Computed values

BaCl4Zn (Pbcn, #60), (001) facet, 3.4 Å film by DFT (r2SCAN) => calculated smallest direct gap 5.315 eV
ordered Cs0.2Rb0.8Br (I4/mmm, #139), (110) facet, 13.9 Å film by HISS+SOC => calculated smallest direct gap 5.606 eV
CdZn3S2Te2 (P3m1), (11-20) surface, 4.1 Å film by DFT (PBEsol) => calculated smallest direct gap 2.480 eV
BeCsF3 (P2_12_12_1, #19) by DFT (r2SCAN) => calculated smallest direct gap 7.697 eV
PtTe (P4_2/mmc, #131) by HISS (remark: doubtful) => calculated smallest direct gap 1.838 eV
HgPoSe2 (C2/m, #12), freestanding sheet, 3 layers by HSE06+D3 => calculated smallest direct gap 1.250 eV
SSeSn (C2/c, #15), freestanding sheet, 2 layers by mBEEF => calculated smallest direct gap 1.671 eV
CdGaNO (Pca2_1, #29), (100) facet, 11.6 Å film by DFT (r2SCAN) => calculated smallest direct gap 1.114 eV
Mg5O6Zn (P-4m2, #115) by HSEsol => calculated smallest direct gap 3.958 eV
Se2Zr (P6_3mc, #186), freestanding sheet, 2 layers by rev-vdW-DF2 => calculated smallest direct gap 1.001 eV; vs observed: bulk Se2Zr (P-3m1): smallest direct gap 1.61 eV
ordered GaP0.8Sb0.2 (Cm, #8), (010) facet, 7.9 Å film by hybrid DFT (HSE06) => calculated smallest direct gap 1.994 eV
Li2S4SiZn (I-4, #82), (100) facet, 8.3 Å film by hybrid DFT (HSE06) => calculated smallest direct gap 4.268 eV
F6GaNb (Fm-3m, #225) by HSE12 => calculated smallest direct gap 4.417 eV
Ba2FInO3 (P4/nmm, #129), (100) facet, 4.2 Å film by sX-LDA => calculated smallest direct gap 2.929 eV
BaCu2Te2 (Pnma, #62) by hybrid DFT (HSE06) => calculated smallest direct gap 1.356 eV
PbS (P2_1/m, #11), (010) facet, 8.0 Å film by EV93 => calculated smallest direct gap 1.581 eV; vs observed: bulk PbS (rocksalt, Fm-3m): smallest direct gap 0.41 eV (300 K, direct)